{"compound": "full-Heusler NbFe2Al", "space_group": "Fm-3m", "system": "+0.75% biaxial strain in the (001) plane", "method": "GLLB-SC", "theoretical min. direct gap [eV]": 0.644}
{"compound": "monoclinic Ta₂NbVO₁₀", "space_group": "Pm", "system": "uniaxial strain ∥ [100]: +3%", "method": "r²SCAN", "atomic volume [A^3/atom]": 13.7}
{"compound": "FeCoPd", "space_group": "P3m1", "system": "-1% uniaxial strain along [0001]", "method": "MACE-MPA-0 (machine-learned potential)", "strain energy Es [meV/atom]": 1.067, "tension-positive uniaxial stress [GPa]": -2.621}
{"compound": "CdCoO2", "space_group": "P-4m2", "system": "+1% uniaxial strain along [110], other dimensions held", "method": "GGA-PBEsol", "net magnetic moment μ [μ_B/atom]": 0.00}
{"compound": "wurtzite SiGe", "system": "biaxially strained by +2.4% in the (0001) plane", "method": "r²SCAN", "strain energy Es [meV/atom]": 15.49, "mean in-plane normal stress in the tension-positive convention [GPa]": 4.773}
{"compound": "beta-In2Se3", "space_group": "R-3m", "method": "PBE+D3(BJ)", "atomic volume [A^3/atom]": 24.9, "experiment": "volume = 27.85 Å³/atom (diffraction)"}
{"compound": "monoclinic ScGa₂In₃N₆", "space_group": "C2/m", "system": "uniaxial strain ∥ [001]: +3%", "method": "GGA-PBEsol", "atomic volume [A^3/atom]": 11.5}
{"compound": "tetragonal ScZnAlC₂", "space_group": "P4̄m2", "system": "under 1.5 GPa pressure", "method": "GGA-PBEsol", "volume change [%]": -1.164}